DFT results

EuZn$_2$P$_2$ in No. 164; rev-vdW-DF2; longitudinal velocity of sound 4.64 km s⁻¹; speed of sound (shear) 2.67 km s⁻¹; Debye temp. 327 K
beta-AgI; HSE06; incompressibility 26 GPa; vs observed: bulk modulus = 24 GPa (B4, 295 K)
ordered GaSn$_{0.5}$Ge$_{0.5}$S$_3$ in No. 43, r2SCAN+rVV10 optimized structure; G0W0 from HSE06; calculated energy band gap 2.78 eV
Tl$_3$AsSe$_3$ in No. 160, r2SCAN+rVV10 optimized structure; HSE06 with spin-orbit coupling; calculated energy band gap 0.92 eV; vs observed: band gap = 1.3 eV
pyrite-type OsSe$_2$; r2SCAN+D3; formation energy from the elements -0.30 eV/atom; vs observed: formation enthalpy = -28.7 kcal/mol (298 K)
B2 PdAl in Pm-3m; LDA; volume per atom 13.7 Å3/atom
tetragonal TlSe; vdW-DF-cx; volume per atom 27.6 Å3/atom; vs observed: volume = 28.02 Å³/atom (diffraction)
BaMgF$_4$ in No. 36; r²SCAN; effective isotropic shear modulus μ 34.0 GPa; aggregate Young's modulus 86.1 GPa; ν$_{iso}$ 0.265; elastic constant C$_{11}$ 142 GPa; elastic constant C$_{12}$ 34.9 GPa; elastic constant C$_{13}$ 66.7 GPa; vs observed: shear modulus = 33.18 GPa (orthorhombic, 293 K, Hill average of single-crystal constants, ultrasonic pulse), Poisson's ratio = 0.269 (orthorhombic, 293 K, Hill average of measured single-crystal constants, ultrasonic pulse)
Ti$_2$GeC MAX phase; SCAN; elastic constant C$_{33}$ 318 GPa; elastic constant C$_{44}$ 129 GPa; elastic constant C$_{66}$ 114 GPa
PdSe in No. 135; LDA; volume per atom 19.0 Å3/atom; vs observed: volume = 19.50 Å³/atom (153 K, diffraction)
Ca4Al6WO16 in I-43m; HSE06; effective isotropic shear modulus μ 37.5 GPa; aggregate Young's modulus 98.7 GPa; ν$_{iso}$ 0.315; elastic constant C$_{11}$ 116 GPa; elastic constant C$_{12}$ 75.3 GPa; elastic constant C$_{13}$ 75.3 GPa
LiIO3 in P63, on the r2SCAN+D4 structure; r²SCAN; high-frequency dielectric constant 3.52; vs observed: electronic permittivity = 3.61 (in the basal plane, measured optical dielectric tensor)
CoCO$_3$ in No. 167; revTPSS; formation energy from the elements -1.11 eV/atom; vs observed: formation enthalpy = -170.8 kcal/mol (sphaerocobaltite, 298 K)
calcite-type NiCO$_3$; r²SCAN; lattice constant a 4.593 Å; lattice constant c 14.640 Å; vs observed: a = 4.609, c = 14.737 Å (gaspeite)
klockmannite CuSe in P63/mmc; vdW-DF3-opt2; lattice constant a 4.005 Å; lattice constant c 17.361 Å; vs observed: a = 3.939, c = 17.25 Å (α, klockmannite, sub-cell, X-ray diffraction)
trippkeite (CuAs$_2$O$_4$); RPBE (remark: it relaxed far from the starting structure); elastic constant C$_{33}$ 93.0 GPa; elastic constant C$_{44}$ 0.7 GPa; elastic constant C$_{66}$ 1.7 GPa